Computed values

- trigonal NiPt3O8 [No. 164], under biaxial strain of +0.75% in the (0001) plane: r2SCAN+rVV10 a-axis length 6.141 angstrom, unit cell dimension c 4.068 angstrom, density 9.649 g/cm^3, mean NN distance 1.963 angstrom, minimum distance from Ni to its nearest neighbors 1.921 angstrom, longest Ni bond length in the first coordination shell 1.921 angstrom
- monoclinic Cd2Hg2S3Se [No. 6], under biaxial strain of -2.25% in the (010) plane: HSE06 a-axis length 5.841 angstrom, b-axis lattice constant 4.321 angstrom, unit cell dimension c 8.252 angstrom, density 6.387 g/cm^3, mean NN distance 2.552 angstrom, minimum distance from Cd to its nearest neighbors 2.531 angstrom
- orthorhombic W2Pd2AgAu [No. 74], P = 8 GPa: r²SCAN a-axis length 3.883 angstrom, b-axis lattice constant 3.886 angstrom, unit cell dimension c 24.48 angstrom, density 15.92 g/cm^3, mean NN distance 2.719 angstrom, minimum distance from Au to its nearest neighbors 2.747 angstrom
- orthorhombic ErCr5Si3 [No. 63]: PBE a-axis length 4.055 angstrom, b-axis lattice constant 11.45 angstrom, unit cell dimension c 11.06 angstrom
- monoclinic Hf2TiIrO8 [No. 12]: r²SCAN a-axis length 9.403 angstrom, b-axis lattice constant 6.297 angstrom, unit cell dimension c 4.701 angstrom, density 8.651 g/cm^3, mean NN distance 1.991 angstrom, lattice angle β of the conventional cell 90.58 degrees
- monoclinic Cu2HfTe3 [No. 12], under uniaxial strain of -3.6% in the [100] direction: HSE06 a-axis length 19.65 angstrom, b-axis lattice constant 4.120 angstrom, unit cell dimension c 7.334 angstrom, density 7.755 g/cm^3, mean NN distance 2.621 angstrom, minimum distance from Te to its nearest neighbors 2.594 angstrom [experiment: Cu2HfTe3 (C2/m): a = 20.188, b = 4.054, c = 7.216 Å (crystal structure determination, on the paper's own axes)]
- orthorhombic MoP2 [No. 36], under uniaxial strain of -0.75% in the [100] direction: r²SCAN a-axis length 3.139 angstrom, b-axis lattice constant 11.21 angstrom, unit cell dimension c 5.012 angstrom, density 5.948 g/cm^3, mean NN distance 2.266 angstrom, minimum distance from P to its nearest neighbors 2.161 angstrom [experiment: MoP2 (Cmc21): a = 3.13, b = 11.12 Å (single crystal, single-crystal X-ray diffraction, on the paper's own axes)]
- orthorhombic AgIn5 [No. 65], under biaxial strain of +0.8% in the (100) plane: r²SCAN a-axis length 4.515 angstrom, b-axis lattice constant 14.18 angstrom, unit cell dimension c 4.598 angstrom, density 7.697 g/cm^3, mean NN distance 3.197 angstrom, minimum distance from Ag to its nearest neighbors 3.185 angstrom
- triclinic C10H6F6N2O2 [No. 2], P = 6 GPa: r2SCAN+D3(BJ) a-axis length 4.926 angstrom, b-axis lattice constant 4.579 angstrom, unit cell dimension c 9.308 angstrom, density 2.377 g/cm^3, mean NN distance 1.192 angstrom, minimum distance from C to its nearest neighbors 1.071 angstrom [experiment: C10H6F6N2O2 (P-1): a = 5.09, b = 5.416, c = 10.141 Å (single crystal, 294 K, single-crystal diffraction, on the paper's own axes)]
- trigonal ZnBi2 [No. 164]: r²SCAN a-axis length 4.332 angstrom, unit cell dimension c 5.082 angstrom, density 9.716 g/cm^3, mean NN distance 2.909 angstrom, minimum distance from Bi to its nearest neighbors 2.909 angstrom, longest Bi bond length in the first coordination shell 2.909 angstrom
- Zr2I4BrCl [Pm]: r2SCAN+D3(BJ) a-axis length 7.173 angstrom, b-axis lattice constant 6.460 angstrom, unit cell dimension c 7.180 angstrom, density 4.587 g/cm^3, mean NN distance 2.749 angstrom, lattice angle β of the conventional cell 118.8 degrees
- tetragonal HfTi5Sn4 [No. 83], under biaxial strain of +1.5% in the (001) plane: r²SCAN a-axis length 7.509 angstrom, unit cell dimension c 3.561 angstrom, density 7.383 g/cm^3, mean NN distance 2.790 angstrom, minimum distance from Sn to its nearest neighbors 2.760 angstrom, longest Sn bond length in the first coordination shell 2.958 angstrom
- ZnI2, free-standing 2D crystal: PBEsol a-axis length 3.998 angstrom, mean NN distance 2.815 angstrom, vertical height h between the lowest and highest atoms 3.223 angstrom
- orthorhombic TaMoIr2Co4 [No. 65], under uniaxial strain of +0.75% in the [001] direction: PBEsol a-axis length 7.259 angstrom, b-axis lattice constant 7.393 angstrom, unit cell dimension c 3.728 angstrom, density 14.89 g/cm^3, mean NN distance 2.571 angstrom, minimum distance from Co to its nearest neighbors 2.553 angstrom
- tetragonal Mo4NbN4 [No. 87]: r²SCAN a-axis length 6.770 angstrom, unit cell dimension c 4.256 angstrom, density 9.071 g/cm^3, mean NN distance 2.153 angstrom
- trigonal Sn5S6Te4 [No. 156]: r2SCAN+D3(BJ) a-axis length 3.830 angstrom, unit cell dimension c 31.35 angstrom, density 5.403 g/cm^3, mean NN distance 2.696 angstrom, minimum distance from Te to its nearest neighbors 2.882 angstrom, longest Te bond length in the first coordination shell 2.893 angstrom